First-principles data

[HSE06 hybrid DFT] Pd2CuAl (P4/mmm): calculated band gap = 0.00 eV
[MN12-SX] Mg4Cd4Te3SSe4 (P1): calculated band gap = 0.96 eV
[r2SCAN+D3(BJ)] BiS2 (C2/m): calculated band gap = 1.33 eV; vs lab value: band gap 1.1 eV (monoclinic high-pressure phase, powder, UV-Vis-NIR spectroscopy)
[M11] Cd4SnO5 (I4): calculated band gap = 6.80 eV